Computed values

Compound; Space group; System; Method; Remark; Result; lab value
AgCuCdGeSe₄; #82; -; DFT-PBEsol; -; mean atomic volume 24.1 Å^3/atom; -
InScCu2O2Te2; P4mm; at 5 GPa; DFT (LDA); -; electronic DOS in a window of about ±0.2 eV centered on the Fermi energy 0.223 states/eV per atom; -
Sr₂AuSi; #38; -; rev-vdW-DF2; -; enthalpy of formation -0.56 eV per atom; -
InAl₂P₂Sb; #44; -; DFT-r2SCAN; -; hole effective mass (harmonic mean over directions) 0.397 m₀; -
HgZn₇S₈; #156; -; DFT-r2SCAN; without LO-TO splitting; ω_max(Γ) 341 1/cm; -
Bi₄SeTe₅; #166; uniaxial strain ε = +1.6% along [11̄00]; rVV10; -; frequency of the lowest Γ-point optical mode (negative values denote imaginary frequencies) 17.57 1/cm; -
La₃GeS₂; #71; -; DFT-PBEsol; -; mean atomic volume 26.2 Å^3/atom; -
Mn6N; P-31m; +0.8% biaxial strain in the (0001) plane; DFT-PBEsol; without LO-TO splitting; ω_max(Γ) 681 1/cm; -
Sr2CaZn2P4; C2/m; -; MACE-MPA-0 (machine-learned potential); -; bulk modulus B 57 GPa; -
η-AuSn₄; #68; ε_biax = +0.8% in the (001) plane; r²SCAN+D3(BJ); -; mean atomic volume 25.2 Å^3/atom; unstrained AuSn4 (Aea2): volume = 24.84 Å³/atom (diffraction)
RhNiAl₂; #225; -; SevenNet-l3i5 (machine-learned potential); -; bulk modulus B 169 GPa; -
MnPb₂; #140; -; MS1; -; "electronic DOS in a window of about ±0.2 eV centered on the Fermi energy 0.543 states/eV per atom; largest local spin magnetic moment μ_spin 4.025 Bohr magnetons"; -
LaYSbTe; #160; -; DFT-HSE06; without LO-TO splitting; ω_max(Γ) 168 1/cm; -
AlPSe3; C2/m; -; N12; doubtful: it includes the strain energy of another functional's geometry; enthalpy of formation -0.30 eV per atom; -
Ba₃P₂; #164; -; DFT-r2SCAN; without LO-TO splitting; ω_max(Γ) 197 1/cm; -
HfZr2Ru3; P4/mmm; -; DFT (LDA); -; electronic DOS in a window of about ±0.4 eV centered on the Fermi energy 0.372 states/eV per atom; -